Simulation summary

* C₈H₄Cl₂O₂ (C2/c, monoclinic): r²SCAN+D3(BJ) volume 12 Å³/atom
* orthorhombic SiSe2 (Ibam), +3% biaxial strain in the (001) plane: r²SCAN+D3(BJ) volume 30 Å³/atom; vs measured: unstrained SiSe2 (Ibam): volume = 28.25 Å³/atom (diffraction)
* Be2BO3H (R-3c), -1.5% biaxial strain in the (0001) plane: r²SCAN+rVV10 volume 9 Å³/atom
* TaWNb₂Si₄Sb₄ (I4mm, tetragonal): vdW-DF2 volume 20 Å³/atom
* C₁₄H₂₄N₂NiO₁₅P₄ (C2/c, monoclinic), at 1 GPa: rVV10 volume 9 Å³/atom; vs measured: C14H24N2NiO15P4 (C2/c) at ambient pressure: volume = 9.56 Å³/atom (293 K, diffraction)
* InAl4P4Sb (R3m), +2% biaxial strain in the (0001) plane: PET-OMAD-S (machine-learned potential) volume 24 Å³/atom
* Cs₂NbI₆ (Fm3̄m, cubic), -2.4% biaxial strain in the (110) plane: PBEsol volume 39 Å³/atom
* PuGe₃ (P4/mmm, tetragonal): PBEsol volume 18 Å³/atom